Calculated properties

Task: estimate the r²SCAN+D3(BJ) result for a two-dimensional (2D) nanosheet of α-As2Se3 (thickness 1 layer).
Answer: cleavage energy E_cl 0.32 J m-2

Task: estimate the SevenNet-0 (machine-learned potential) result for Zn2SeTe (No. 156).
Answer: V/N 26.6 Å³/atom

Q: What does SevenNet-l3i5 (machine-learned potential) give for Ta3Nb3Fe7 (R3m)?
A: The V/N is 14.1 Å³/atom.

Q: What does r2SCAN give for the (1 1 0) surface plane of calcium titanium manganese oxide Ca2Ti2MnO8 (No. 12) (film thickness 15.6 Å) (remark: doubtful: it includes the strain energy of another functional's geometry)?
A: The surface energy per unit area is 1.04 J m-2.

Q: What does PBEsol give for the (0 1 0) surface plane of intermetallic FeCoNi (No. 44) (film thickness 7.0 Å)?
A: The surface energy per unit area is 2.81 J m-2.

Task: estimate the PBE result for W substituting for Ti (next to 4 C and 2 N) in Ti2CN (P4/mmm) (1 in 16).
Answer: energy of substitution 2.14 eV

Task: estimate the LDA result for bismuth incorporated on the tin sublattice (Bi(Sn)) in Sn2GeSiO8 (No. 65) (substituted fraction x = 1/4) (remark: doubtful).
Answer: cell spin magnetic moment 0.201 Bohr magnetons and largest single-site spin moment (m_max) 0.060 Bohr magnetons

In the lab, CdS (P63mc) shows a shear modulus of 15 GPa and a Poisson's ratio of 0.364 (isotropic average of measured elastic constants). In the lab, CdS (hexagonal, P63mc) shows a Young's modulus of 42 GPa (polycrystal, 293 K).
Task: estimate the MACE-MPA-0 (machine-learned potential) result for rock-salt CdS.
Answer: G_VRH 30.65 GPa, Young's modulus (Voigt–Reuss–Hill average) 80.40 GPa, second-order elastic constant C11 113.3 GPa, second-order elastic constant C12 50.06 GPa, second-order elastic constant C44 30.01 GPa and Poisson's ratio (Hill) 0.312

Task: estimate the PBEsol result for a neutral vacancy on the barium sublattice (V(Ba)) in barium tin oxide BaSnO3 (No. 65) (referenced to the elemental phases, 30 atoms per supercell, biaxial ε_∥ = -1.2% in (110)) (remark: doubtful: it includes the strain energy of another functional's geometry).
Answer: formation enthalpy 9.06 eV

Task: estimate the PBE+D3(BJ) result for a (110)-cut slab of intermetallic SrHg (t ≈ 8 Å, outermost Sr atoms replaced with Ba).
Answer: vacuum work function 2.46 eV

Q: What does PBE give for the (110) surface of InSn (P4/mmm) (7.0 Å film)?
A: The N(E) within ~0.2 eV of E_F is 0.471 states/eV per atom.

When bulk GeBi2Te4 (R-3m) is measured, the band gap is 0.2 eV (0 K).
Task: estimate the r²SCAN+rVV10 result for a sheet of GeBi2Te4 (R3m) (2 layers) (remark: doubtful: so small a gap may close between the k-points).
Answer: calculated E_gap 0.04 eV

Task: estimate the LDA result for InGaSSe (R3m).
Answer: lowest ω_opt(Γ) (< 0 if imaginary) 54.67 cm-1

Task: estimate the PBE result for the (1 0 0) surface plane of intermetallic TiTaRu2 (No. 51) (film thickness 8.9 Å).
Answer: vacuum work function 4.55 eV

Q: What does r2SCAN give for the praseodymium silver silicide PrAg2Si2 (No. 139)?
A: The N(E) within ~0.2 eV of E_F is 0.456 states/eV per atom, the spin polarization near the Fermi level is 43.08 % and the largest single-site spin moment (m_max) is 2.026 Bohr magnetons.

Task: estimate the PET-MAD-S 1.6 (machine-learned potential) result for InAlPSb (No. 160).
Answer: V/N 27.5 Å³/atom